Calculated properties

| Formula | Symmetry | Case | experiment | Method | Remark | Result |
|---|---|---|---|---|---|---|
| Y3Sc2AlN6 | P3m1 | - | - | DFT (PBE) | doubtful: the gap is so narrow that the bands may be inverted | hole effective mass (harmonic mean over directions) 0.408 mₑ |
| ordered Ge0.125Si0.875 | R3 | (0001) in-plane biaxial strain of +0.8% | - | DFT (PBEsol) | - | strain perpendicular to the (0001) plane -0.461 % |
| ordered CoGe1.75Si0.25 | C2 | under uniaxial strain of +1.5% in the [100] direction | - | DFT (LDA) | - | mean density of states in a window of roughly ±0.4 eV centred on EF 0.440 states/eV per atom |
| ScOCl | P4/nmm | - | - | DFT (PBE) | - | calculated band gap 4.06 eV |
| HAlO2 | Pmn2_1 | - | HAlO2 (boehmite, orthorhombic, Cmc21): highest zone-centre phonon = 3290 cm⁻¹ (powder, 300 K, FTIR) | DFT (r2SCAN) | without LO-TO splitting | highest phonon wavenumber at q = 0 (without LO–TO splitting) 2729 cm⁻¹ |
| 1T'-TaTe2 | C2/m | (001) in-plane biaxial strain of +0.8% | unstrained TaTe2 (C2/m): band gap = 0 eV (metallic, no gap) | DFT (LDA) | - | calculated band gap 0.00 eV |
| Ga3B3N5As | P3m1 | - | - | DFT (LDA) | doubtful | mean density of states in a window of roughly ±0.4 eV centred on EF 0.111 states/eV per atom |
| CuInSSe | Pmm2 | under uniaxial strain of -2.25% in the [100] direction | - | DFT (PBEsol) | - | minimum optical phonon frequency ω_min at the Γ point (imaginary modes negative) 53.16 cm⁻¹ |
| IrCo3 | P-6m2 | - | - | PET-OMat-S (machine-learned potential) | - | average volume per atom 12.1 Å³/atom |
| CuSnO3 | C2/m | - | - | SevenNet-l3i5 (machine-learned potential) | - | GH 29.18 GPa; VRH Young's modulus 76.45 GPa; Voigt-Reuss-Hill Poisson ratio ν_VRH 0.310; polycrystalline longitudinal elastic wave velocity vl 4.309 km/s; transverse acoustic velocity vT in polycrystalline form 2.261 km/s; Debye temperature from elastic wave velocities 317.0 K |
| TeSe3 | P4/mmm | +0.8% uniaxial strain along [001] | - | r2SCAN+D3(BJ) | doubtful | total energy per atom referenced to zero strain 0.206 meV/atom |
| LaNi3B4O12 | R32 | - | - | HSEsol | - | net magnetization 0.15 μB per atom |
| AgZnH2 | P4/mmm | - | - | DFT (PBEsol) | - | heat of formation 0.48 eV per atom |
| ζ-Mn2N | - | under uniaxial strain of -1.2% in the [001] direction | - | DFT (PBE) | - | net magnetization 1.34 μB per atom |
| AlBAs2 | C2/m | - | - | LAK | - | mean density of states in a window of roughly ±0.2 eV centred on EF 0.033 states/eV per atom |
| ordered Ba0.5Sr0.5Sn0.75Si1.25 | Cm | (001) in-plane biaxial strain of -2% | - | DFT (r2SCAN) | - | average volume per atom 27.7 Å³/atom |
| Ti3Al3C5 | P6_3/mmc | at 5 gigapascals | - | DFT (PBEsol) | - | mean density of states in a window of roughly ±0.4 eV centred on EF 0.130 states/eV per atom |
| CoPd | Pm-3m | keeping the CoFe lattice | - | r2SCAN+rVV10 | - | mean density of states in a window of roughly ±0.2 eV centred on EF 0.852 states/eV per atom; spin polarization near EF -82.97 %; GH 75.70 GPa; VRH Young's modulus 211.5 GPa; elastic stiffness coefficient c11 358.6 GPa; elastic stiffness coefficient c12 332.6 GPa |
| ReSeTe | P63mc | - | - | PBE+D3(BJ) | - | mean density of states in a window of roughly ±0.2 eV centred on EF 0.819 states/eV per atom; GH 30.12 GPa; VRH Young's modulus 73.89 GPa; elastic stiffness coefficient c11 96.11 GPa; elastic stiffness coefficient c12 9.89 GPa; elastic stiffness coefficient c13 31.79 GPa |
| Cu2AuAl | Fm-3m | - | - | DFT (PBE) | - | average volume per atom 14.2 Å³/atom |
| CdHgZn6S8 | P3m1 | +2.25% shear strain between [11-20] and [1-100] | - | DFT (PBE) | - | hole effective mass (harmonic mean over directions) 0.506 mₑ |
| ZrSSe | - | isolated sheet | - | DFT (PBE) | - | calculated band gap 0.59 eV |
| fcc Ni | - | ferromagnetic configuration | Ni (fcc, Fm-3m): saturation moment per atom = 0.604 μB | DFT (PBEsol) | - | net magnetization 0.63 μB per atom |
| ordered Sn0.5Ge0.5 | P6_3/mmc | - | - | MACE-MPA-0 (machine-learned potential) | - | energy per atom referenced to the I-4m2 structure 27.39 meV/atom |
| RbKAg2 | Fm-3m | at 2 GPa | - | DFT (PBE) | - | mean density of states in a window of roughly ±0.2 eV centred on EF 0.144 states/eV per atom |
| ordered Sc0.5Ga0.25Al0.25N | P4/mmm | - | - | r2SCAN+SOC | - | compression modulus 219 GPa |
| IrCoNiAl | F-43m | - | - | DFT (PBE) | - | mean density of states in a window of roughly ±0.2 eV centred on EF 0.780 states/eV per atom; average vF 2.509 10⁵ m/s; spin polarization near EF -57.82 %; highest spin magnetic moment among all atomic sites 1.311 μ_B; directionally averaged bare plasma frequency 4.383 eV; ⟨ρλ⟩ (orientational average) 11.42 10⁻¹⁶ Ω m² |
| HgZnBiI | P3m1 | - | - | PET-MAD-S 1.6+D3(BJ) (machine-learned potential) | without LO-TO splitting | highest phonon wavenumber at q = 0 (without LO–TO splitting) 195 cm⁻¹ |
| MgZn2SeTe2 | Imm2 | - | - | PET-OMat-S+D3(BJ) (machine-learned potential) | - | average volume per atom 27.6 Å³/atom |
| MgIn3 | P4/mmm | relaxed from P4/mmm | - | DFT (PBE) | - | heat of formation -0.04 eV per atom |
| ordered Na0.8Li0.2F | I4/mmm | - | - | DFT (PBE) | doubtful | hole effective mass (harmonic mean over directions) 4.105 mₑ |
| Sn2OF2 | C2/m | (001) in-plane biaxial strain of +1% | - | rev-vdW-DF2 | - | maximum distance from O to its first-shell neighbors 2.126 Å; strain perpendicular to the (001) plane -0.737 % |